Volume: theory against experiment

### Mn7C3 (Pnma)
| source | value | notes |
|---|---|---|
| DFT-r2SCAN | 10.23 Å³/atom | calculated |
| expt. | 9.46 Å³/atom | 298 K, diffraction |
| expt. | 9.47 Å³/atom | diffraction |

### C12H12N10NiO4S2 (P-1)
| source | value | notes |
|---|---|---|
| r2SCAN+rVV10 | 10.85 Å³/atom | calculated |
| expt. | 11.49 Å³/atom | 293 K, diffraction |

### KCd(CO3)F (P-6c2)
| source | value | notes |
|---|---|---|
| r2SCAN+rVV10 | 14.16 Å³/atom | calculated |
| DFT-r2SCAN | 14.46 Å³/atom | calculated |
| DFT-HSE06 | 14.86 Å³/atom | calculated |
| expt. | 14.43 Å³/atom | 293 K, diffraction |

### CsI3 (Pnma)
| source | value | notes |
|---|---|---|
| DFT-PBEsol | 46.49 Å³/atom | calculated |
| DFT-r2SCAN | 49.99 Å³/atom | calculated |
| DFT-PBE | 53.42 Å³/atom | calculated |
| expt. | 47.45 Å³/atom | diffraction |

### KBrO3 (R3m)
| source | value | notes |
|---|---|---|
| DFT (LDA) | 15.16 Å³/atom | calculated |
| DFT-PBEsol | 16.65 Å³/atom | calculated |
| DFT-PBE | 18.57 Å³/atom | calculated |
| expt. | 16.95 Å³/atom | diffraction |

### Ag2NiO2 (C2/m)
| source | value | notes |
|---|---|---|
| r2SCAN+rVV10 | 11.76 Å³/atom | calculated |
| DFT-PBE | 12.47 Å³/atom | calculated |
| DFT-r2SCAN | 11.94 Å³/atom | calculated |
| expt. | 11.82 Å³/atom | diffraction |

### CrO3 (Ama2)
| source | value | notes |
|---|---|---|
| DFT (LDA) | 12.81 Å³/atom | calculated |
| PET-OMat-S+D3(BJ) (machine-learned potential) | 14.63 Å³/atom | calculated |
| DFT-r2SCAN | 14.72 Å³/atom | calculated |
| expt. | 14.71 Å³/atom | diffraction |

### C6H4Cl2N2NiS (Pmma)
| source | value | notes |
|---|---|---|
| r2SCAN+rVV10 | 12.1 Å³/atom | calculated |
| expt. | 12.47 Å³/atom | 293 K, diffraction |

### C3H7NO7Zn (P212121)
| source | value | notes |
|---|---|---|
| r2SCAN+rVV10 | 9.82 Å³/atom | calculated |
| expt. | 10.19 Å³/atom | 293 K, diffraction |

### Sr2P6O17 (P21)
| source | value | notes |
|---|---|---|
| DFT-r2SCAN | 13.3 Å³/atom | calculated |
| expt. | 12.90 Å³/atom | diffraction |

### C4H10N12O2 (Cc)
| source | value | notes |
|---|---|---|
| r2SCAN+rVV10 | 8.96 Å³/atom | calculated |
| expt. | 9.52 Å³/atom | 296 K, diffraction |

### Ba3NdRu2O9 (P63/mmc)
| source | value | notes |
|---|---|---|
| DFT-r2SCAN | 15.24 Å³/atom | calculated |
| expt. | 14.96 Å³/atom | diffraction |

### Cd2P6O17 (P21/c)
| source | value | notes |
|---|---|---|
| r2SCAN+rVV10 | 13.79 Å³/atom | calculated |
| DFT-r2SCAN | 14.22 Å³/atom | calculated |
| expt. | 14.00 Å³/atom | diffraction |

### Li3V6O13 (C2/m)
| source | value | notes |
|---|---|---|
| PBE+U | 11.09 Å³/atom | calculated |
| expt. | 10.53 Å³/atom | 295 K, diffraction |

### Li2Sr8B20O36(B2O5)(OH)2 (P-1)
| source | value | notes |
|---|---|---|
| DFT-r2SCAN | 10.37 Å³/atom | calculated |
| expt. | 10.34 Å³/atom | 293 K, diffraction |

### CaAl2Ge2 (P-3m1)
| source | value | notes |
|---|---|---|
| DFT-r2SCAN | 21.53 Å³/atom | calculated |
| DFT-HSE06 | 21.67 Å³/atom | calculated |
| DFT (LDA) | 20.49 Å³/atom | calculated |
| expt. | 21.68 Å³/atom | 293 K, diffraction |